| formula | symmetry | case | method | remark | volume per atom [Å^3/atom] | measured |
|---|---|---|---|---|---|---|
| antiperovskite La3InC | - | - | PBEsol | - | 27.6 | - |
| NiSn3P4 | I-42m | pressurized to 4 GPa | LDA | - | 20.8 | - |
| SiC4 | R3m | -1% biaxial strain in the (0001) plane | GFN1-xTB (tight binding) | - | 7.5 | - |
| chalcopyrite AgInSe2 | I-42d | at 3 GPa | PBE | - | 27.2 | AgInSe2 (I-42d) at ambient pressure: volume 27.00 Å³/atom (diffraction) |
| V6CoNi | Pm-3 | - | PBEsol | - | 12.2 | - |
| Ce2AsO2 | I4/mmm | - | PBEsol | - | 17.8 | - |
| ZrNbN2 | Fd-3m | - | PBEsol | - | 11.1 | - |
| TaWAs2 | Pmm2 | biaxially strained by -1.2% in the (100) plane | r2SCAN | - | 16.5 | - |
| ThFe2 | Fd-3m | - | r2SCAN | doubtful | 17.4 | ThFe2 (I4/mmm): volume 26.69 Å³/atom (diffraction) |
| Sc2AlN3 | P-3m1 | - | PBE | - | 10.5 | - |
| PbBi2TiO6 | R32 | at 6 GPa | r2SCAN | - | 15.3 | - |
| Li2SiO3 | Cmc21 | biaxially strained by -2.4% in the (100) plane | LDA | - | 9.1 | unstrained Li2SiO3 (Cmc21): volume 9.84 Å³/atom (diffraction) |
| cubic pyrochlore Cd2Nb2O7 | - | - | PBE | - | 13.2 | volume 12.67 Å³/atom (diffraction) |
| CrRuAs2 | Pmc21 | - | PBEsol | - | 14.8 | - |
| Li2PtH4 | I4/mmm | - | PBEsol | - | 9.1 | - |
| cubic SrTiO3 | - | biaxially strained by +1.5% in the (001) plane | PBE | - | 12.5 | unstrained SrTiO3 (Pm-3m): volume 11.85 Å³/atom (diffraction) |